Computed values

When unstrained Ti (P63/mmc) is measured, the plasma energy is 2.52 eV (Drude fit by eye to infrared optical constants). DFT (r2SCAN) gives α-Ti (P63/mmc) (+2% uniaxial strain along [0001], other dimensions held) a near-Fermi-level density of states (DOS, window half-width ≈ 0.2 eV) of 0.961 states/eV per atom, an average Fermi velocity of 3.002 10⁵ m/s, a Drude plasma energy ħω_p averaged over directions of 3.763 eV, an in-plane Drude plasma frequency of 3.662 eV, a c-axis Drude plasma frequency of 3.958 eV and an orientationally averaged ρλ figure of merit of 12.48 10⁻¹⁶ Ω m². DFT-PBEsol predicts that Ca3AuN (Pm-3m) has a near-Fermi-level density of states (DOS, window half-width ≈ 0.2 eV) of 0.510 states/eV per atom. r2SCAN+SOC predicts that GePb4Sn3 (Cmm2) (+1.2% uniaxial deformation along [001]) has a near-Fermi-level density of states (DOS, window half-width ≈ 0.2 eV) of 0.145 states/eV per atom, a strain-induced change in total energy of 0.483 meV/atom and a uniaxial stress σ (positive in tension) of 0.362 GPa. revTPSS gives W3Ta (R-3m) (remark: doubtful: it includes the strain energy of another functional's geometry) a ΔH_f of -0.1 eV per atom. DFT-PBEsol predicts that Ti2N2O (I4/mmm) has a Voigt–Reuss–Hill shear modulus of 43.84 GPa, a Hill-averaged Young's modulus of 121.7 GPa, a second-order elastic constant C11 of 220.7 GPa, a second-order elastic constant C12 of 187.3 GPa and a second-order elastic constant C13 of 137.5 GPa. PET-OMAD-S (machine-learned potential) gives AsAuSi (R3m) a ΔH_f of 0.0 eV per atom. HSE03 gives Cu4MgP2 (P42/mnm) ((001)-plane biaxial strain: -1.6%) a volume of 14 Å³ per atom. r2SCAN+SOC predicts that MgAgCu (P4/nmm) has a near-Fermi-level density of states (DOS, window half-width ≈ 0.2 eV) of 0.297 states/eV per atom. OFR2 predicts that MoRh (P-6m2) (in the unit cell of RuRh) has a near-Fermi-level density of states (DOS, window half-width ≈ 0.2 eV) of 0.847 states/eV per atom and an average Fermi velocity of 5.245 10⁵ m/s. DFT-PBEsol predicts that Al3InSb4 (I4/mmm) has a near-Fermi-level density of states (DOS, window half-width ≈ 0.2 eV) of 0.535 states/eV per atom, a Voigt–Reuss–Hill shear modulus of 16.75 GPa, a Hill-averaged Young's modulus of 46.30 GPa, a second-order elastic constant C11 of 136.0 GPa, a second-order elastic constant C12 of 30.00 GPa and a second-order elastic constant C13 of 30.36 GPa. WC predicts that Al5As2Sb3 (R3m) has a volume of 27 Å³ per atom. DFT-PBEsol predicts that LiAgSc2Se3Te (P1) has an average electron effective mass of 1.02 m_0.